{"compound": "CoRu3Si8", "space_group": "Cmmm", "method": "MACE-MPA-0 (machine-learned potential)", "remark": "doubtful: it relaxed to a cell whose proportions differ from the given one's by over 8%; without LO-TO splitting", "highest zone-center phonon frequency [cm⁻¹]": 381}
{"compound": "Ag2In", "space_group": "R-3m", "method": "DFT (PBE)", "density of states within about 0.2 eV of the Fermi level [states/eV per atom]": 0.310, "mean Fermi velocity [10⁵ m/s]": 11.53}
{"compound": "Sr2CoMnO5", "space_group": "P4/mmm", "method": "MACE-MPA-0 (machine-learned potential)", "lowest optical phonon at the zone centre (negative if imaginary) [cm⁻¹]": -92.44}
{"compound": "WS2", "system": "two-dimensional crystal, uniaxial ΔL/L_0 = +1.6% along the in-plane direction orthogonal to a shortest lattice vector", "method": "GFN1-xTB (tight binding)", "energy relative to the unstrained cell [meV/atom]": 2.565, "uniaxial stress, positive in tension [N/m]": 1.702}
{"compound": "LaCuOSe", "space_group": "P4/nmm", "system": "-2.4% (001) biaxial strain", "method": "DFT (PBEsol)", "energy relative to the unstrained cell [meV/atom]": 10.54, "mean in-plane stress, positive in tension [GPa]": -4.048}
{"compound": "RuCuAl4", "space_group": "I422", "method": "PW91", "remark": "doubtful: it includes the strain energy of another functional's geometry", "formation energy [eV per atom]": -0.33}
{"compound": "Ru3C", "space_group": "Cmcm", "system": "at 6 GPa", "method": "DFT (LDA)", "calculated band gap [eV]": 0.00}
{"compound": "YbReMnSb2", "space_group": "P3m1", "method": "RPBE", "density of states within about 0.2 eV of the Fermi level [states/eV per atom]": 0.976, "spin polarisation near the Fermi level [%]": 50.54, "largest spin moment on one atom [μB]": 3.193}
{"compound": "PtIr3GeSi3", "space_group": "Pm", "system": "uniaxial [010] strain of +2.4%", "method": "WC", "calculated band gap [eV]": 0.00}
{"compound": "Sr2HfZrO6", "space_group": "Fm-3m", "method": "DFT (LDA)", "calculated smallest direct gap [eV]": 3.336}
{"compound": "La2NiZnO6", "space_group": "R-3", "method": "DFT (PBEsol)", "remark": "doubtful", "mean electronic relative permittivity": 10.09, "long-wavelength refractive index (mean over directions)": 3.177}
{"compound": "GeSi4C", "space_group": "P3m1", "method": "optB88-vdW", "formation energy [eV per atom]": 0.36}
{"compound": "Sn2Ga2Te5", "space_group": "P-3m1", "method": "DFT (LDA)", "remark": "doubtful: it includes the strain energy of another functional's geometry", "formation energy [eV per atom]": -0.19}
{"compound": "HfZrO4", "space_group": "P2_1/m", "method": "DFT (r2SCAN)", "calculated smallest direct gap [eV]": 4.768}
{"compound": "VSnS4", "space_group": "Cmmm", "method": "DFT (PBEsol)", "longest distance from Sn to its first shell of neighbours [Å]": 2.586}
{"compound": "AlInMnNi", "space_group": "P4/mmm", "system": "(001) plane strained biaxially by +3%, remaining dimensions unchanged", "method": "DFT (LDA)", "net magnetic moment [μB per atom]": 0.60}
{"compound": "B2 RbI", "system": "+2% (001) biaxial strain", "method": "DFT (PBEsol)", "remark": "without LO-TO splitting", "highest zone-center phonon frequency [cm⁻¹]": 56, "experiment": "RbI (Fm-3m): highest zone-centre phonon 76 cm⁻¹ (film, far-infrared transmission)"}
{"compound": "CuI2", "system": "sheet", "method": "DFT (LDA)", "density of states within about 0.2 eV of the Fermi level [states/eV per atom]": 1.134}
{"compound": "Pb3SnTi2O9", "space_group": "Pmm2", "method": "DFT (PBEsol)", "lowest optical phonon at the zone centre (negative if imaginary) [cm⁻¹]": 39.09}
{"compound": "Mg2SnSiN4", "space_group": "I-4", "method": "PET-OMat-S+D3(BJ) (machine-learned potential)", "remark": "without LO-TO splitting", "highest zone-center phonon frequency [cm⁻¹]": 769}
{"compound": "Li12Mg16Eu", "space_group": "I-43m", "method": "PBE+U", "lattice constant a [Å]": 10.84}
{"compound": "Zr2TiWSi4", "space_group": "Pmm2", "method": "DFT (LDA)", "density of states within about 0.2 eV of the Fermi level [states/eV per atom]": 0.442}
{"compound": "Zn2SeTe", "space_group": "R3m", "method": "PET-OMat-S (machine-learned potential)", "lowest optical phonon at the zone centre (negative if imaginary) [cm⁻¹]": 43.73}
{"compound": "Li2CoMn3O8", "space_group": "R3m", "method": "BLYP+U", "largest spin moment on one atom [μB]": 2.972}
{"compound": "CaHgBiF", "space_group": "P4/nmm", "method": "DFT (r2SCAN)", "density [g/cm³]": 8.399, "mean distance to the nearest neighbour [Å]": 2.730, "lattice constant a [Å]": 4.400, "lattice constant c [Å]": 9.574, "mean distance from the Hg site to its 8 nearest neighbours [Å]": 3.059}
{"compound": "Ruddlesden-Popper Ba2PbO4", "method": "DFT (PBE)", "remark": "without LO-TO splitting", "highest zone-center phonon frequency [cm⁻¹]": 519}
{"compound": "Ir3In", "space_group": "Pm-3m", "method": "MACE-MPA-0 (machine-learned potential)", "longitudinal speed of sound in a polycrystal [km/s]": 4.568, "transverse speed of sound in a polycrystal [km/s]": 2.329, "elastic Debye temperature [K]": 309.6}
{"compound": "NbSiO4", "space_group": "Cmmm", "method": "DFT (PBE)", "density of states within about 0.2 eV of the Fermi level [states/eV per atom]": 0.197}
{"compound": "In6S7", "space_group": "P2_1/m", "system": "at 6 GPa", "method": "PET-MAD-S 1.6 (machine-learned potential)", "volume [Å³ per atom]": 21.0, "experiment": "In6S7 (P21/m) at ambient pressure: volume 22.86 Å³/atom (diffraction)"}
{"compound": "SnCO4", "space_group": "C2/m", "method": "DFT (PBEsol)", "formation energy [eV per atom]": -1.11}
{"compound": "LiMg", "space_group": "P4/mmm", "system": "lattice fixed to that of LiBi", "method": "revPBE", "remark": "doubtful", "mean Fermi velocity [10⁵ m/s]": 9.396}
{"compound": "ZnSnO3", "space_group": "C2/m", "method": "DFT (PBEsol)", "remark": "doubtful", "hole mass (harmonic mean over directions) [m_e]": 1.614}